Q: What does r²SCAN+rVV10 give for manganese mononitride (MnN) (I4/mmm)?
A: The mean density of states in a window of roughly ±0.4 eV centred on EF is 0.297 states/eV per atom and the largest single-site spin moment (m_max) is 3.407 μ_B.
Experiment gives MnN (theta-MnN, tetragonally distorted NaCl type, I4/mmm) an ordered moment of 3.3 μB (for Mn, 300 K, neutron powder diffraction).

Q: What does PBE give for ScCd2 (I41/amd)?
A: The mean density of states in a window of roughly ±0.4 eV centred on EF is 0.844 states/eV per atom.

Task: estimate the vdW-DF-cx result for Lu2Bi2AsCl (P3m1) (on the lattice of Y2Bi2AsCl).
Answer: mean density of states in a window of roughly ±0.4 eV centred on EF 0.642 states/eV per atom

Task: estimate the PBEsol result for Fe5Co6Pt2Ni (P4mm) (+3% uniaxial strain along [110], other dimensions held).
Answer: mean density of states in a window of roughly ±0.4 eV centred on EF 0.879 states/eV per atom, spin polarization P close to the Fermi level -52.91 %, largest single-site spin moment (m_max) 2.767 μ_B, E_strain 11.18 meV per atom and uniaxial normal stress (compression negative) 10.31 GPa

Task: estimate the SCAN result for Mn9InGa2 (P-62m) (+2% biaxial strain parallel to (0001)).
Answer: mean density of states in a window of roughly ±0.4 eV centred on EF 0.991 states/eV per atom, spin polarization P close to the Fermi level 24.57 % and largest single-site spin moment (m_max) 3.196 μ_B

Q: What does LAK give for ZrTa2C3 (P-3m1) (+1.2% biaxial strain parallel to (0001))?
A: The mean density of states in a window of roughly ±0.4 eV centred on EF is 0.259 states/eV per atom.

Q: What does LDA give for ordered Mo0.375W0.625N (Cm)?
A: The mean density of states in a window of roughly ±0.4 eV centred on EF is 0.391 states/eV per atom.

Q: What does r2SCAN give for Ta2W3Ge5Si5 (Cm) (-1.2% uniaxial deformation along [010])?
A: The mean density of states in a window of roughly ±0.4 eV centred on EF is 0.229 states/eV per atom.

Task: estimate the r2SCAN result for NbMoCSi (P3m1) (P3m1 order with 57% unlike pairs).
Answer: mean density of states in a window of roughly ±0.4 eV centred on EF 0.554 states/eV per atom and energy relative to the P3m1 ordering with 14% unlike pairs -3.796 meV per atom

Q: What does PBEsol give for AuCuSn2 (P-3m1) (+3% biaxial strain in the (0001) plane)?
A: The mean density of states in a window of roughly ±0.4 eV centred on EF is 0.354 states/eV per atom, the E_strain is 17.21 meV per atom and the mean in-plane stress σ∥ (positive = tensile) is 4.517 GPa.

Task: estimate the PBEsol+D3(BJ) result for SiGeC4As8 (P-43m).
Answer: mean density of states in a window of roughly ±0.4 eV centred on EF 0.821 states/eV per atom

Q: What does vdW-DF give for Pd2PSb2I (P21)?
A: The mean density of states in a window of roughly ±0.4 eV centred on EF is 0.433 states/eV per atom.